Simulation summary

Task: estimate the revPBE result for zinc-blende GaP (F-43m) (at 0.5 GPa).
Answer: volume 21.5 Å^3/atom
In experiments on GaP (F-43m) at ambient pressure, the volume is 20.24 Å³/atom (diffraction).

Q: What does DFT (PBEsol) give for half-Heusler ScNiSb (F-43m, No. 216) (under an applied pressure of 2.5 GPa)?
A: The volume is 17.9 Å^3/atom.

Q: What does DFT-LDA give for wurtzite CdS?
A: The volume is 24.4 Å^3/atom.
When CdS (P63mc) is measured, the volume is 25.12 Å³/atom (diffraction).

Task: estimate the PET-OMAD-S (machine-learned potential) result for rhombohedral thallium bismuth sulfide (TlBiS2) (R-3m, No. 166) (under an applied pressure of 4 GPa).
Answer: volume 24.1 Å^3/atom
Experimentally, TlBiS2 (R-3m) at ambient pressure has a volume of 26.59 Å³/atom (295 K, diffraction).

Task: estimate the DFT (PBEsol) result for delta-TiH2 (Fm-3m) (at 4.5 GPa).
Answer: volume 6.8 Å^3/atom
In experiments on TiH2 (Fm-3m) at ambient pressure, the volume is 7.42 Å³/atom (diffraction).

Task: estimate the DFT-LDA result for monteponite (CdO).
Answer: volume 12.6 Å^3/atom
As measured, CdO (Fm-3m) has a volume of 12.94 Å³/atom (diffraction).

Task: estimate the EAM (force field) result for cubic ZrW2 intermetallic (Fd-3m, No. 227) (-0.5% equibiaxial strain in (110)).
Answer: volume 18.4 Å^3/atom
In the lab, unstrained ZrW2 (Fd-3m) shows a volume of 18.36 Å³/atom (diffraction).

Task: estimate the DFT (PBEsol) result for hcp Mg (P6_3/mmc, No. 194).
Answer: volume 22.4 Å^3/atom
In experiments on it, the volume is 23.79 Å³/atom (diffraction).

Task: estimate the DFT (PBEsol) result for B20 PtAl (P2_13, No. 198).
Answer: volume 14.4 Å^3/atom

Q: What does DFT (PBEsol) give for PtCu3 (Pm-3m) (-0.75% biaxial strain in the (111) plane)?
A: The volume is 12.2 Å^3/atom.

Task: estimate the DFT (PBEsol) result for trigonal scandium indium nitride (Sc2InN3) (P-3m1, No. 164).
Answer: volume 11.7 Å^3/atom

Q: What does DFT (PBEsol) give for hexagonal niobium phosphide (NbP) (P-6m2, No. 187)?
A: The volume is 15.6 Å^3/atom.

Q: What does optB88-vdW give for L12 ScGa3?
A: The volume is 17.7 Å^3/atom.
Experimentally, it has a volume of 17.17 Å³/atom (diffraction).

Task: estimate the DFT-LDA result for cubic SrF2 (-2.4% equibiaxial strain in (001)).
Answer: volume 14.9 Å^3/atom
When unstrained SrF2 (Fm-3m) is measured, the volume is 15.54 Å³/atom (diffraction).

Q: What does DFT (PBE) give for ordered chalcopyrite ZnSnP2?
A: The volume is 23.2 Å^3/atom.

Task: estimate the MEAM (force field) result for fcc Ca (Fm-3m, No. 225) (-1.5% equibiaxial strain in (001)).
Answer: volume 43.0 Å^3/atom
In the lab, unstrained Ca (Fm-3m) shows a volume of 43.93 Å³/atom (298 K, diffraction).

Task: estimate the PET-OMat-S+D3(BJ) (machine-learned potential) result for tetragonal LiBGeS4 (I-4, No. 82).
Answer: volume 18.5 Å^3/atom

Q: What does DFT (PBEsol) give for tetragonal sodium zinc antimonide (NaZnSb) (P4/nmm, No. 129)?
A: The volume is 23.8 Å^3/atom.
In the lab, it shows a volume of 24.61 Å³/atom (diffraction).

Q: What does PW91 give for rhombohedral MgGeN2 (R-3m, No. 166) (+1.5% equibiaxial strain in (0001))?
A: The volume is 10.0 Å^3/atom.

Task: estimate the PET-OMat-S+D3(BJ) (machine-learned potential) result for CdCl2-type CdBr2 (R-3m, No. 166) (+2.4% equibiaxial strain in (0001)).
Answer: volume 30.0 Å^3/atom

Q: What does DFT-LDA give for tetragonal Mo3Ag intermetallic (P4/mmm, No. 123)?
A: The volume is 15.4 Å^3/atom.

Q: What does PET-OMAD-S (machine-learned potential) give for RuSe2 (Pa-3) (at 1.5 GPa)?
A: The volume is 17.1 Å^3/atom.
When RuSe2 (Pa-3) at ambient pressure is measured, the volume is 17.42 Å³/atom (diffraction).

Q: What does PET-OMat-S (machine-learned potential) give for cubic double perovskite Ba2ZnWO6 (under an applied pressure of 8 GPa)?
A: The volume is 13.3 Å^3/atom.
Experimentally, Ba2ZnWO6 (Fm-3m) at ambient pressure has a volume of 13.37 Å³/atom (diffraction).

Q: What does DFT (PBE) give for body-centered cubic Na?
A: The volume is 37.0 Å^3/atom.
Measurements on Na (Im-3m) find a volume of 37.98 Å³/atom (78 K, diffraction).